DFT results

formula & space group & functional & calculated band gap [eV] & lab value \\
\hline
BiGaO$_3$ & Pmc2$_1$ & r²SCAN & 3.01 & - \\
orthorhombic LaScO$_3$ & Pnma & HSE & 5.87 & band gap 6.0 eV (onset of optical conductivity) \\
LaSc2IrTe6 & Cmc21 & HSE & 1.47 & - \\
ordered Rb$_{0.5}$Na$_{0.5}$N$_3$ & Pnma & r2SCAN+rVV10 & 4.39 & - \\